DFT results

Al<sub>3</sub>PAs<sub>2</sub> in Imm2 was studied in HSE06@PBE, where its calculated widest gap near the Fermi level equals 2.127 eV and its calculated gap between filled and empty levels equals 2.127 eV.
Within WC, a Pt substitutional on Ru in IrRu in R-3m (1 of 16 replaced) is found to have a density of states within about 0.4 eV of the Fermi level of 0.933 states/eV per atom.
A sheet of alpha-germanium monosulfide (4L) was studied in rSCAN, where its mean electron effective mass equals 1.54 electron masses.
a (100)-oriented PtPdSi<sub>2</sub> surface in Pmn2<sub>1</sub> (t<sub>film</sub> = 5.3 Å) was studied in rev-vdW-DF2, where its work function equals 4.9 eV.
A (111) film of HfIr<sub>3</sub> (~9 Å thick, outermost Hf replaced by Zr) was studied in LDA, where its density of states within about 0.2 eV of the Fermi level equals 1.095 states/eV per atom.
a (0001)-oriented phenacite-type germanium nitride surface (t<sub>film</sub> = 6.2 Å) was studied in PBE, where its ionization potential equals 6.2 eV.
Within r2SCAN+rVV10, a (110)-oriented HfTaB<sub>2</sub> surface in P4/mmm (t<sub>film</sub> = 7.0 Å) (remark: doubtful: it includes the strain energy of another functional's geometry) is found to have a surface energy of 2.6 J/m².
HfTiC<sub>2</sub> in C2/m was studied in PBE, where its density of states within about 0.4 eV of the Fermi level equals 0.158 states/eV per atom.
Within LDA, a (100) film of magnesium fluoride (≈9-Å-thick layer) is found to have an electron affinity of 3.7 eV.
A Zn substitutional on Ga in monoclinic InGaO<sub>3</sub> in C2/m (doped with 12.5% zinc) was studied in PBEsol, where its net spin moment of the cell equals 1 μB and its largest spin moment on one atom equals 0.160 μB.
Within PBE, a (11-20)-oriented Pb<sub>4</sub>C<sub>3</sub>Ge surface in P3m1 (t<sub>film</sub> = 3.9 Å) is found to have an electron affinity of 4.0 eV.
a (100)-oriented NbNiAl<sub>2</sub> surface in I-4m2 (t<sub>film</sub> = 7.5 Å) was studied in PBE, where its work function equals 4.0 eV.
In experiments on the (110) surface of GaSb (F-43m), the ionisation energy is 4.76 eV (single crystal, (110) face, photoelectric threshold). Within r2SCAN, the (110) surface of zinc-blende GaSb in F-43m (10.8 Å film) is found to have an ionization potential of 4.7 eV.
In experiments on ZrAl (Cmcm), the band gap is 0 eV (metallic, no gap). ZrAl in P4/mmm was studied in LDA, where its calculated band gap equals 0.0 eV.
Within HSE06@PBE, Ge<sub>5</sub>Si in Imm2 is found to have a calculated smallest direct gap of 0.736 eV.
Measurements on Tl (P63/mmc) find a work function of 3.84 eV (compiled value for the polycrystalline element). Within PBEsol, a (0001)-oriented thallium surface in P6<sub>3</sub>/mmc (t<sub>film</sub> = 13.9 Å) is found to have a work function of 3.6 eV.